[HSE06] monoclinic PtSnTiTe6 (space group Cm), (010)-plane biaxial strain: -1.2% (remark: doubtful): calculated smallest direct gap = 0.669 eV
[GW (G₀W₀@r2SCAN)] trigonal Zn5CdSe2Te4 (space group P3m1), constrained to the MgZn5Se2Te4 lattice: calculated smallest direct gap = 1.437 eV
[DD-r2SCANH] Ba2CdS3 (space group P-3m1): calculated smallest direct gap = 3.431 eV
[HSE06+D3(BJ)] tetragonal Bi3S3O2 (space group I4/mmm): calculated smallest direct gap = 0.882 eV
[ωB97X] scheelite-type MoCaO4 (space group I41/a), under +4.5% shear between [110] and [001]: calculated smallest direct gap = 10.20 eV [experimental value: unstrained MoCaO4 (tetragonal scheelite, I41/a): band gap 4.5 eV (single crystal, optical absorption)]
[SCAN] orthorhombic CdSn2O3 (space group Pmn21), constrained to the Sn2MgO3 lattice: calculated smallest direct gap = 0.978 eV
[HSE06] K2NaAg3C6 (space group C2/m): calculated smallest direct gap = 3.418 eV, hole mass (harmonic mean over directions) = 1.268 m_e
[M05-2X] monoclinic Al2Se5 (space group C2/m), pressurized to 1.5 GPa: calculated smallest direct gap = 4.418 eV
[TASK] monoclinic Be3Hg2Se3Te2 (space group Cm): calculated smallest direct gap = 1.382 eV
[DSH] 8H-ZnS, (11-20)-plane biaxial strain: +2.4%: calculated smallest direct gap = 3.527 eV [experimental value: unstrained ZnS (8H, P63mc): band gap 3.83 eV]
[TASK] orthorhombic Cd4SSe3 (space group Pmm2), constrained to the Hg4SSe3 lattice: calculated smallest direct gap = 2.007 eV
[r2SCAN0] trigonal Cd3Mg3S4Se2 (space group P3m1): calculated smallest direct gap = 3.373 eV
[PBEsol] monoclinic Zn2Cd2Se3Te (space group C2), (001)-plane biaxial strain: -0.5%: calculated smallest direct gap = 0.734 eV
[HSE06@PBE] hexagonal K3Bi (space group P63/mmc), at 4 GPa: calculated smallest direct gap = 1.028 eV
[PBEsol] CaMg5As4 (space group P-3m1), +2% biaxial strain in the (0001) plane, other dimensions held: calculated smallest direct gap = 0.884 eV
[BLYP] monoclinic Pb4CdZn2STe6 (space group Cm): calculated smallest direct gap = 1.066 eV
[DD-RSH-CAM] SrPbMo2O8 (space group I-4): calculated smallest direct gap = 5.763 eV
[PBE0-1/3] triclinic Mo2Na2O7 (space group P-1): calculated smallest direct gap = 6.449 eV, shear modulus (Hill average) = 12.72 GPa, Young's modulus (Hill average) = 34.79 GPa, Poisson's ratio (Hill average) = 0.367, longitudinal speed of sound in a polycrystal = 4.048 km/s, transverse speed of sound in a polycrystal = 1.855 km/s
[HSE03] monoclinic CsGeH (space group P21/m): calculated smallest direct gap = 1.279 eV
[HSE06] SiGe (space group P-6m2), -0.75% biaxial strain in the (10-10) plane: calculated smallest direct gap = 1.401 eV, energy relative to the unstrained cell = 1.661 meV/atom, mean in-plane stress, positive in tension = -1.559 GPa
[M06-2X] BaSrTi2Sn4O12 (space group I4mm), -2% biaxial strain in the (001) plane: calculated smallest direct gap = 6.760 eV
[MS2] orthorhombic LiGe2P3 (space group Imm2): calculated smallest direct gap = 0.736 eV
[GLLB-SC] orthorhombic GeSe2 (space group Fdd2), under +3.6% shear between [100] and [010]: calculated smallest direct gap = 2.823 eV [experimental value: unstrained GeSe2 (P21/c): band gap 2.5 eV (crystalline)]
[r2SCAN+rVV10] InZnI3 (space group C2/m): calculated smallest direct gap = 2.958 eV
[GLLB-SC] triclinic Zn2HgBeTe2Se2 (space group P1): calculated smallest direct gap = 1.751 eV
[HSE06] alpha-Zn3P2 (space group P42/nmc), pressurized to 20 GPa: calculated smallest direct gap = 1.019 eV [experimental value: Zn3P2 (P42/nmc) at ambient pressure: band gap 1.5 eV]
[HSE06+D3(BJ)] trigonal Mo2W2S5Te3 (space group P3m1), under uniaxial strain of -0.8% in the [11-20] direction: calculated smallest direct gap = 1.001 eV
[HSE06] tetragonal RhCs2F5 (space group P4/mmm): calculated smallest direct gap = 2.668 eV, largest spin moment on one atom = 0.000 μB
[evGW@r2SCAN] δ-AlK3F6, (001)-plane biaxial strain: +2%: calculated smallest direct gap = 11.68 eV
[mBJ] zircon-type VYO4: calculated smallest direct gap = 3.715 eV [experimental value: band gap 3.8 eV (zircon, single crystal, optical absorption and reflectance)]
[LDA] trigonal Pt2ZrS2Se4 (space group P3m1) (remark: doubtful: the gap is so narrow that the bands may be crossed or inverted): calculated smallest direct gap = 0.742 eV
[RS-DDH] Ca3In2O6 (space group I4/mmm), at 6 GPa: calculated smallest direct gap = 4.307 eV, median energy of the optical transitions = 10.16 eV